Calculated properties

1. Sr₂GeO₄ (strontium orthogermanate) (P2₁/m, No. 11): r²SCAN unit cell dimension a 5.731 angstrom, b-axis lattice constant 5.858 angstrom, c-axis lattice parameter 6.950 angstrom, theoretical density 4.703 g/cm³, mean NN distance 1.964 angstrom, β (conventional cell) 109.3 °
2. Si3 Sn1 (P3m1, No. 156), under 1 GPa: r²SCAN unit cell dimension a 4.007 angstrom, c-axis lattice parameter 6.662 angstrom, theoretical density 3.638 g/cm³, mean NN distance 2.412 angstrom, minimum distance from Si to its nearest neighbors 2.353 angstrom, d_max from Si to its first coordination shell 2.595 angstrom
3. VGa (Cmcm), -1.5% biaxial strain in the (001) plane: r²SCAN unit cell dimension a 2.653 angstrom, b-axis lattice constant 9.892 angstrom, c-axis lattice parameter 4.178 angstrom, theoretical density 7.311 g/cm³, mean NN distance 2.500 angstrom, minimum distance from V to its nearest neighbors 2.500 angstrom
4. Ag4 Sb2 Sr1 (R3̄m, No. 166): r²SCAN unit cell dimension a 4.750 angstrom, c-axis lattice parameter 25.34 angstrom, theoretical density 7.675 g/cm³, mean NN distance 2.898 angstrom, minimum distance from Sr to its nearest neighbors 3.390 angstrom, d_max from Sr to its first coordination shell 3.776 angstrom [expt.: a = 4.74, c = 25.029 Å (trigonal CaCu4P2-type, hexagonal setting, X-ray diffraction)]